First-principles data

Crystal	Symmetry	System	Method	Remark	Result	lab value
IrNb	Pmma	-	r2SCAN	-	a 13.77 Å; cell length b 2.858 Å; c lattice constant 4.843 Å; density 14.91 g/cm^3; mean distance to the closest neighbouring atom 2.771 Å	IrNb (L1_0, P4/mmm): density 15.2 g/cm³
CuBiO2	Pma2	at 5 GPa	rev-vdW-DF2	-	a 4.534 Å; cell length b 5.341 Å; c lattice constant 4.590 Å; density 9.101 g/cm^3; mean distance to the closest neighbouring atom 2.121 Å; shortest Bi–neighbor distance in the first coordination shell 2.185 Å	-
FeRuNaP2	F222	ordered, space group I-4m2	r2SCAN	-	a 5.517 Å; cell length b 5.518 Å; c lattice constant 9.531 Å; density 5.536 g/cm^3; mean distance to the closest neighbouring atom 2.411 Å	-
Al4Mg4CaSrN8	P1	(001) in-plane biaxial strain of +1.5%	HSE06	-	a 6.072 Å; cell length b 6.083 Å; c lattice constant 6.542 Å; density 3.320 g/cm^3; mean distance to the closest neighbouring atom 2.011 Å; shortest Sr–neighbor distance in the first coordination shell 2.663 Å	-
Mg3Al2SiO8	Cm	+1% biaxial strain in the (010) plane	r2SCAN	-	a 16.79 Å; cell length b 2.992 Å; c lattice constant 5.601 Å; density 3.354 g/cm^3; mean distance to the closest neighbouring atom 1.845 Å; shortest Mg–neighbor distance in the first coordination shell 1.888 Å	-
In3VTi4	I4/mmm	-	r2SCAN	-	a 4.582 Å; c lattice constant 13.63 Å; density 6.813 g/cm^3; mean distance to the closest neighbouring atom 2.809 Å; shortest Ti–neighbor distance in the first coordination shell 2.790 Å; longest Ti–neighbour distance in the first coordination sphere 3.240 Å	-
wolframite indium orthotantalate	-	-	PBEsol	-	a 4.841 Å; cell length b 5.808 Å; c lattice constant 5.169 Å; density 8.223 g/cm^3; mean distance to the closest neighbouring atom 1.967 Å; lattice parameter β (conventional cell) 91.27 deg	a = 4.826, b = 5.775, c = 5.155 Å (wolframite, powder XRD, on the paper's own axes)
Cd3MgSe3Te	Pmm2	(001) in-plane biaxial strain of +1%	r2SCAN	-	a 4.102 Å; cell length b 5.808 Å; c lattice constant 8.095 Å; density 6.252 g/cm^3; mean distance to the closest neighbouring atom 2.828 Å; shortest Cd–neighbor distance in the first coordination shell 2.837 Å	-
Hf2CS MAX phase	-	(0001) in-plane biaxial strain of -2%	r2SCAN	-	a 3.306 Å; c lattice constant 12.15 Å; density 11.58 g/cm^3; mean distance to the closest neighbouring atom 2.357 Å; shortest C–neighbor distance in the first coordination shell 2.264 Å; longest C–neighbour distance in the first coordination sphere 2.264 Å	unstrained Hf2CS (MAX phase, P63/mmc): a = 3.36, c = 11.99 Å
Pb2SnTi3O9	P4/mmm	at 6 GPa	r2SCAN	-	a 3.895 Å; c lattice constant 11.68 Å; density 7.689 g/cm^3; mean distance to the closest neighbouring atom 2.106 Å; shortest Ti–neighbor distance in the first coordination shell 1.935 Å; longest Ti–neighbour distance in the first coordination sphere 1.954 Å	-
Ga2B3N3P2	I-4m2	at 6 GPa	PBEsol	-	a 2.854 Å; c lattice constant 23.82 Å; density 4.722 g/cm^3; mean distance to the closest neighbouring atom 1.762 Å; shortest B–neighbor distance in the first coordination shell 1.641 Å; longest B–neighbour distance in the first coordination sphere 1.854 Å	-
Cs2TeO2F4	I4/mmm	P = 2 GPa	HSE06	doubtful: two programs disagree under PBEsol	a 6.100 Å; mean distance to the closest neighbouring atom 2.152 Å; shortest F–neighbor distance in the first coordination shell 1.936 Å; longest F–neighbour distance in the first coordination sphere 1.936 Å; volume change -9.791 %	-